DFT results

When Sb₂SeTe₂ in Pm is calculated with GLLB-SC, the calculated electronic band gap is 0.23 eV. As measured, Sb2SeTe2 (R-3m) has a band gap of 0.34 eV (296 K, optical transmission). When the (11-20) surface of CdZn3S4 in P3m1 (5.9 Å film) is calculated with PBE+D3(BJ), the conduction band minimum below the vacuum level is 3.35 eV. We ran DFT (LDA) on the (10-10) surface of wurtzite ZnS in P63mc (13.0 Å film) and found that its calculated electronic band gap is 2.24 eV. When bulk ZnS (2H, P63mc) is measured, the band gap is 3.91 eV (2 K, gap at Gamma). When zircon-type thorium orthosilicate is calculated with DFT (LDA), the CBM effective mass is 1.16 mₑ. When Bi_{Mn} in MnRb₂S₂ in Ibam (1-in-6 replacement) is calculated with r²SCAN+rVV10 (remark: not the ground state), the total spin magnetic moment of the cell is 26 Bohr magnetons and the maximum spin magnetic moment on a single atom is 4.226 Bohr magnetons. When a NiFe₄(110) slab in I4/m (13.3 Å thick) is calculated with DFT-PBEsol, the ⟨dNN⟩ is 2.409 Å, the slab thickness between the outermost nuclei is 12.24 Å and the minimum nearest-neighbour distance is 2.386 Å. When Si₄SnGe₃ in Pm is calculated with DFT-PBEsol, the mixing enthalpy with respect to Pm SiGe and Pm SiSn is 13.49 meV per atom. When a two-dimensional crystal of HfSSe in C2/m (thickness of 3 layers) is calculated with r²SCAN+D3(BJ), the ⟨dNN⟩ is 2.577 Å, the thickness d from the bottommost to the topmost atom is 15.44 Å and the average interlayer spacing is 6.115 Å. When a Zn₄CdMgO₆(010) slab in Cm (15.1 Å thick) is calculated with MACE-MPA-0 (machine-learned potential), the E_surf is 0.85 J m⁻². When a neutral Si interstitial in Co2Ni3Si10 in C2/m (45-atom cell) is calculated with DFT (r2SCAN), the density of states within about 0.4 eV of the Fermi energy is 0.198 states/eV per atom. We ran MACE-MPA-0 (machine-learned potential) on Ti substituting for Zr in HfSnZr2O6S2 in Fmm2 (1 in 4) and found that its substitutional energy is 1.04 eV. When titanium monoaluminide in Pmmm is calculated with LAK, the density of states within about 0.4 eV of the Fermi energy is 0.816 states/eV per atom. We ran rSCAN on L12-ordered Pd₃Co and found that its density of states within about 0.4 eV of the Fermi energy is 1.353 states/eV per atom, its spin polarization ratio near the Fermi energy is -70.06 %, its maximum spin magnetic moment on a single atom is 2.237 Bohr magnetons and its enthalpy of mixing ΔH_mix with respect to pure Fm3̄m palladium and Fm3̄m cobalt is 53.44 meV per atom. Measurements on Pd3Co (phase not stated) find an ordered moment of 2 μB (for Co, neutron diffraction). We ran MACE-MPA-0+D3(BJ) (machine-learned potential) on Al₃InZn₂O₈ in Cm and found that its E_f is -2.46 eV per atom. When neutral Ir_{Ru} in AlIrRuTi in Cmm2 (referenced to the elemental phases, 32 atoms per supercell, biaxial ε∥ = +3.6% in (110)) is calculated with SevenNet-l3i5 (machine-learned potential), the E_f is -0.40 eV. We ran DFT (LDA) on a sheet of Hf2ZrS6 in R-3 (2 layers) and found that its VBM depth below vacuum is 6.28 eV. We ran DFT (LDA) on PtNiGe2 in Pmc21 and found that its cell parameter a is 3.527 Å, its b is 5.928 Å, its lattice constant c is 5.460 Å, its density is 11.61 g cm⁻³, its ⟨dNN⟩ is 2.372 Å and its minimum nearest-neighbour distance is 2.354 Å. When a (112̄0)-oriented film of cadmium(II) sulfide (around 8 angstroms thick, outermost sulfur swapped out for tellurium) is calculated with HSE03, the conduction band minimum below the vacuum level is 3.52 eV. We ran DFT-PBEsol on neutral V_{N} in titanium mononitride in I4/mmm (biaxially strained by +0.75% in the (001) plane, supercell of 54 atoms, titanium-rich) and found that its E_f is -0.98 eV. When O_{N} (site 3 of 3) in Ti₆CN₅ in C2/m (with 20% oxygen) is calculated with DFT (r2SCAN), the cell parameter a is 15.61 Å, the b is 3.001 Å, the lattice constant c is 5.232 Å, the average bond length at the dopant site (6 nearest neighbors) is 2.192 Å and the relative change in volume per atom is 0.537 %. When a ferroelectric orthorhombic zirconium oxide(100) slab (10.5 Å thick) is calculated with PW91, the VBM depth below vacuum is 7.36 eV. We ran DFT (LDA) on O_{N} (site 2 of 2) in WHfN in P31m (1-in-9 replacement) and found that its substitutional energy is -0.29 eV. When W_{Ta} (next to 4 Nb and 4 Ta) in NbTa₃ in Fm3̄m (1-in-24 replacement) is calculated with DFT (r2SCAN), the cell parameter a is 6.605 Å, the average bond length at the dopant site (8 nearest neighbors) is 2.813 Å and the relative change in volume per atom is -0.412 %. When neutral Hᵢ in AlInO₃ in R3c (40 atoms/cell) is calculated with DFT-PBE, the largest displacement of a host atom is 0.153 Å. When a matlockite-type SrFBr(100) slab in P4/nmm (8.4 Å thick) is calculated with DFT-PBE, the calculated electronic band gap is 4.42 eV. When the (010) surface of Ta3Mo2 in Fmmm (9.2 Å film) is calculated with BLYP, the density of states within about 0.2 eV of the Fermi energy is 0.953 states/eV per atom. We ran PET-OMAD-S (machine-learned potential) on ZrLu₂Ba in P6̄m2 and found that its E_f is 0.24 eV per atom. We ran revPBE on neutral V_{W} in TaWO₄ in P4̄2₁m (24 atoms/cell) and found that its density of states within about 0.4 eV of the Fermi energy is 0.314 states/eV per atom. When a hcp nickel(101̄0) slab in P6₃/mmc (12.9 Å thick) is calculated with EAM (force field), the E_surf is 1.73 J m⁻². As measured, Ni (Fm-3m) has a mean surface energy of 1.86 J/m² (in ultra high vacuum or helium). We ran PBE+D3(BJ) on a two-dimensional crystal of arsenic(III) selenide in P2₁/c (1L) and found that its E_f is 0.05 eV per atom. When a tetragonal silicon(IV) sulfide(110) slab (9.5 Å thick) is calculated with hybrid DFT (HSE06), the conduction band minimum below the vacuum level is 3.99 eV. We ran PBE+D3(BJ) on Al₃NP₂ in P3m1 and found that its calculated gap between the highest occupied and lowest unoccupied levels is 0.185 eV.